## AuCu (R-3m)
DFT-r2SCAN results
mean density of states in a window of roughly ±0.2 eV centred on E_F: 0.291 states/eV per atom
avg. Fermi velocity v_F: 11.70 10⁵ m/s
polarization-averaged intraband plasma energy: 8.673 eV
in-plane Drude plasma frequency: 8.725 eV
ω_p ∥ c: 8.568 eV
mean ρ_0 × λ over crystal directions: 8.047 10⁻¹⁶ Ω m²

## GaBNAs (P-6m2), at 0.5 GPa
PBE0 results
calculated band gap: 1.11 eV

## Al5AsSb4 (Imm2), at 1 GPa
DFT-PBEsol results
atomic volume: 27.5 Å³ per atom

## Ba2GeS4 (Ama2)
MACE-MPA-0 (machine-learned potential) results
atomic volume: 30.2 Å³ per atom
experiment: Ba2GeS4 (Pnma): volume 26.92 Å³/atom (diffraction)

## Ti2CO (P-3m1), on the lattice of Ti2CN
DFT-PBEsol results
mean density of states in a window of roughly ±0.4 eV centred on E_F: 0.467 states/eV per atom

## PtCu2Ni3 (C2/m)
SevenNet-0 (machine-learned potential) results
polycrystalline transverse sound velocity: 2.039 km/s
Debye characteristic temperature from elastic data: 299.6 K

## ordered Ga0.5Al0.5BP2 (Pm)
DFT-PBEsol results
K_0: 109 GPa

## WFe3 (Pm-3m)
RPA@PBEsol results
remark: doubtful: it includes the strain energy of another functional's geometry
enthalpy of formation: 0.16 eV atom⁻¹

## GaCsBr3 (C2/m)
DFT-PBEsol results
remark: without LO-TO splitting
highest-frequency Γ mode without LO–TO splitting: 304 cm^-1

## BiGaSSe3 (P1)
DFT (LDA) results
enthalpy of formation: -0.31 eV atom⁻¹

## ordered W0.5Mo0.5Pt (Pmmm)
revTPSS results
mean density of states in a window of roughly ±0.2 eV centred on E_F: 0.776 states/eV per atom
avg. Fermi velocity v_F: 3.749 10⁵ m/s

## PbZnSe2 (Cm)
DFT-PBEsol results
electron band mass: 0.69 m_0

## ordered In0.25Al0.75Sb0.25As0.75 (P3m1)
DFT-PBEsol results
frequency of the lowest Γ-point optical mode (negative values denote imaginary frequencies): 36.37 cm^-1

## SnCdCa (P6_3mc)
DFT-r2SCAN results
remark: without LO-TO splitting
highest-frequency Γ mode without LO–TO splitting: 202 cm^-1

## chalcopyrite ZnSiN2
PET-OMAD-S (machine-learned potential) results
frequency of the lowest Γ-point optical mode (negative values denote imaginary frequencies): 167.6 cm^-1

## WRh2Al (P4/mmm)
TM results
mean density of states in a window of roughly ±0.2 eV centred on E_F: 0.301 states/eV per atom
avg. Fermi velocity v_F: 6.167 10⁵ m/s

## PbNa2I4 (Cmmm), +2.4% biaxial strain in the (001) plane, other dimensions held
DFT-r2SCAN results
remark: without LO-TO splitting
highest-frequency Γ mode without LO–TO splitting: 147 cm^-1

## SnAlCuSe4 (I-4), +1% biaxial strain in the (001) plane
PET-OMAD-S (machine-learned potential) results
remark: without LO-TO splitting
highest-frequency Γ mode without LO–TO splitting: 340 cm^-1

## Pd4RuCo3Si4 (I-42m)
DFT-HSE06 results
mean density of states in a window of roughly ±0.4 eV centred on E_F: 0.253 states/eV per atom
spin polarization near the Fermi level: -45.74 %
maximum local spin moment: 1.723 μB

## FeCoScGe2 (I-4m2), -0.75% biaxial strain in the (001) plane
DFT (LDA) results
remark: without LO-TO splitting
highest-frequency Γ mode without LO–TO splitting: 360 cm^-1

## ZnCdC2N4 (R-3m), 1 + 1 superlattice
DFT-r2SCAN results
atomic volume: 11.9 Å³ per atom

## In5P3As2 (Cm), at 2 GPa
DFT-PBEsol results
cell parameter a: 13.84 Å
unit cell dimension b: 4.173 Å
c: 10.22 Å
crystal density: 5.282 g/cc
mean nearest-neighbour distance: 2.538 Å
avg. NN distance at the In site (4 neighbors): 2.556 Å

## ordered BaZn2AlSi0.5Ge0.5 (Amm2), -2.25% uniaxial strain along [001]
DFT-PBEsol results
mean density of states in a window of roughly ±0.2 eV centred on E_F: 0.377 states/eV per atom
strain energy per atom: 2.639 meV/atom
applied uniaxial stress (σ > 0 for tension): -1.753 GPa

## ordered In0.2Al0.8P0.8As0.2 (R3m), -1% uniaxial strain along [1-100]
GFN1-xTB (tight binding) results
atomic volume: 22.3 Å³ per atom